optB88-vdW run on PdIn2(010) surface [I4/mmm], 7.3 Å thick film finished: calculated energy band gap = 0.00 eV
PBE run on HgZn3S3Se [P3m1], gallium dopant on a mercury site, on 1 of 4 sublattice sites finished: lattice constant a = 3.944 Å, unit cell dimension c = 13.27 Å, avg. dopant–NN distance (4 neighbors) = 2.488 Å, per-atom volume change ΔV/V_0 = -0.534 %
RPBE run on CsTiICl2 [P4/mmm] finished: total magnetic moment per atom = 0.40 μB/atom
PBE0@PBE run on Ga3Te2Se [Cm], free-standing 2D crystal, layer count 1 finished: calculated E_g (direct) = 2.863 eV; vs observed: Ga3Te2Se (alloy, C2/m): band gap = 1.78 eV (nanostructure, room-temperature photoluminescence)
PBE+D3(BJ) run on B6C3SeS2, free-standing 2D crystal (remark: doubtful) finished: EA = 3.55 eV
PBEsol run on Ta2CN(100) surface [Imm2], 4.5 Å thick film finished: electronic DOS in a window of about ±0.2 eV centered on the Fermi energy = 0.723 states/eV per atom
PBE+D3(BJ) run on In4AlGaSe3S3 [Cm] finished: atomic volume = 23.6 Å^3/atom
HSE06 run on Al4Sb3P [P-43m] (remark: doubtful: it includes the strain energy of another functional's geometry) finished: formation energy referenced to the F-43m phases of AlSb and AlP = 50.92 meV atom⁻¹
HSE06 run on clinopyroxene MgGeO3 [C2/c], (001) surface, 10.2 Å film finished: VBM depth below vacuum = 7.53 eV
HSE06@PBE run on Sn2GeSeTe2(11-20) surface [P3m1], 8.5 Å thick film finished: EA = 3.84 eV
PET-OMat-S (machine-learned potential) run on CoCu4(100) surface [C2/m], 11.0 Å thick film finished: surface energy γ = 1.79 J m-2
LDA run on SrCu2S2(100) surface [I4/mmm], 11.2 Å thick film finished: EA = 3.48 eV
PBEsol run on Nd3InN [Pm-3m] finished: maximum local spin moment = 3.124 Bohr magnetons
PBEsol run on TiTa2N3(001) surface [I4/mmm], 13.0 Å thick film finished: electronic DOS in a window of about ±0.2 eV centered on the Fermi energy = 0.439 states/eV per atom
PBEsol run on BiSb3Se2Te4 [Pm] finished: electron band mass = 0.12 m₀
PET-OMAD-S (machine-learned potential) run on InGaNAs(11-20) surface [P3m1], 5.6 Å thick film finished: surface energy γ = 0.67 J m-2